Cu2SnBi (P-3m1, #164), P-3m1 order with 25% unlike pairs | N12 (remark: doubtful: it includes the strain energy of another functional's geometry) | energy per atom referenced to the P-3m1-ordered phase with 50% unlike pairs -1.948 meV atom⁻¹
Nb3B4 (Immm, #71), -1% biaxial strain in the (100) plane | DFT (LDA) | atomic volume 10 Å^3/atom [measured: unstrained Nb3B4 (Immm): volume 10.97 Å³/atom (diffraction)]
CoPdAs (P4/nmm, #129) | DFT (LDA) | atomic volume 13 Å^3/atom
PdPt2NiGe2 (P3m1, #156), at 3 GPa | N12 | atomic volume 14 Å^3/atom
SnSSe (P63mc, #186) | rev-vdW-DF2 | reciprocal of the direction-averaged inverse hole effective mass 0.821 m₀
Pb3Si13 (R3m, #160), -1.5% uniaxial strain along [0001] | DFT (PBEsol) | atomic volume 23 Å^3/atom
In2AgAu3Sn3 (P3m1, #156) | DFT (PBEsol) | E_f -0.2 eV atom⁻¹
Ir5CoAl4 (P4/mmm, #123) | DFT (r2SCAN) | net magnetization 0.3 Bohr magnetons per atom
Ca2Ga2O5 (Ima2, #46), +2% biaxial strain in the (001) plane | rSCAN | electron band mass 0.31 m₀
Ta5Rh (C2/m, #12) | optPBE-vdW | DOS near EF (about ±0.2 eV) 0.593 states/eV per atom
Ni5GaP (P4/mmm, #123) | MACE-MPA-0 (machine-learned potential) | compression modulus 178 GPa
PbCdF4 (P4/mmm, #123), at 15 GPa | PET-OMat-S+D3(BJ) (machine-learned potential) | atomic volume 14 Å^3/atom
AgCu2GaS4 (Pmn21, #31), -2% uniaxial strain along [001] | DFT (PBEsol) | DOS near EF (about ±0.4 eV) 0.646 states/eV per atom | total energy per atom referenced to zero strain 2.295 meV atom⁻¹ | uniaxial tensile stress (negative in compression) -1.977 GPa
Sc2Zn5Cd (Amm2, #38) | MACE-MPA-0 (machine-learned potential) | E_f -0.3 eV atom⁻¹
InGaCl6 (C2, #5) | PET-OMat-S+D3(BJ) (machine-learned potential) (remark: without LO-TO splitting) | top zone-centre optical mode 287 cm^-1
BaSr2S3 (C2/c, #15) | DFT (PBEsol) | energy relative to the ordered Immm structure -0.470 meV atom⁻¹
Sr2HfTiO6 (P4/mmm, #123), at 2.5 GPa | GW (G0W0@r²SCAN) | lowest photon energy hν with α ≥ 10 μm⁻¹ 5.003 eV | optical reflectance for 589 nm light 12.21 % | refractive index at 589 nm 2.075 | imaginary refractive index (589 nm) 0.000 | refractive index at 193 nm 1.914 | imaginary refractive index (193 nm) 0.929
L12-ordered CoPt3, -1% uniaxial strain along [001] | DFT (r2SCAN) | net magnetization 0.8 Bohr magnetons per atom [measured: unstrained Co0.25Pt0.75 (Pm-3m): saturation moment per atom 0.61 μB]
Ba6Tc2N6O (R-3, #148) | DFT (r2SCAN) | compression modulus 53 GPa
6H-carborundum (P63mc, #186), +0.75% shear strain between [1-100] and [11-20] | hybrid DFT (HSE06) | mean nearest-neighbour (NN) spacing 1.878 angstrom | minimum first-shell coordination distance d_min of C 1.877 angstrom | maximum first-shell bond length around carbon 1.889 angstrom
Hf2CrSi6 (C222, #21) | DFT (LDA) | DOS near EF (about ±0.2 eV) 0.322 states/eV per atom
Rb2LiCrI6 (P-3m1, #164), -1.5% biaxial strain in the (0001) plane | DFT (r2SCAN) | largest single-site spin moment (m_max) 2.910 μ_B
IrPd2NiSi4 (Pm, #6) | SevenNet-l3i5 (machine-learned potential) | E_f -0.6 eV atom⁻¹
Zr2AlC MAX phase (P63/mmc, #194) | hybrid DFT (HSE06) | DOS near EF (about ±0.2 eV) 0.235 states/eV per atom | arithmetic mean of the Voigt and Reuss shear moduli 104.7 GPa | Hill Young's modulus EH 249.5 GPa | stiffness matrix element C11 288.7 GPa | stiffness matrix element C12 65.21 GPa | stiffness matrix element C13 65.31 GPa
1T''-vanadium(IV) telluride, +1% biaxial strain in the (010) plane | rev-vdW-DF2 | DOS near EF (about ±0.2 eV) 0.595 states/eV per atom | total energy per atom referenced to zero strain 1.242 meV atom⁻¹ | direction-averaged in-plane stress σip (positive for tension) 0.817 GPa
Cu4ZrSnTe6 (Cm, #8) | DFT (r2SCAN) | atomic volume 29 Å^3/atom
In2Zr2Se3S3 (Pm, #6) | DFT (PBEsol) | DOS near EF (about ±0.2 eV) 0.524 states/eV per atom | arithmetic mean of the Voigt and Reuss shear moduli 19.64 GPa | Hill Young's modulus EH 47.42 GPa | νH 0.207 | longitudinal wave velocity of the polycrystalline aggregate 3.151 km/s | transverse elastic wave velocity in the polycrystal 1.915 km/s
LaLuSc2Se6 (P3m1, #156), -4.5% uniaxial strain along [1-100] | DFT (PBEsol) | reciprocal of the direction-averaged inverse hole effective mass 0.321 m₀ | total energy per atom referenced to zero strain -1.130 meV atom⁻¹ | uniaxial tensile stress (negative in compression) 0.076 GPa
AlB2-type CrB2 (P6/mmm), -1% biaxial strain in the (0001) plane | DFT (PBEsol) | lattice constant a 2.923 angstrom | lattice parameter c 2.979 angstrom | ρ_calc 5.544 g/cm³ | mean nearest-neighbour (NN) spacing 1.876 angstrom | minimum first-shell coordination distance d_min of Cr 2.251 angstrom | maximum first-shell bond length around chromium 2.251 angstrom [measured: unstrained CrB2 (P6/mmm): a = 2.972, c = 3.069 Å (polycrystal, X-ray diffraction), density 5.15 g/cm³]
K3SeO4F (P-43m, #215), on the lattice of K3TeO4F | TASK | electron band mass 1.43 m₀
Li2ZnGeS2Se2 (Fmm2) | DFT (PBEsol) (remark: doubtful) | reciprocal of the direction-averaged inverse hole effective mass 0.844 m₀
thiourea (thiocarbamide) (Pnma, #62) | OFR2 | reciprocal of the direction-averaged inverse hole effective mass 1.435 m₀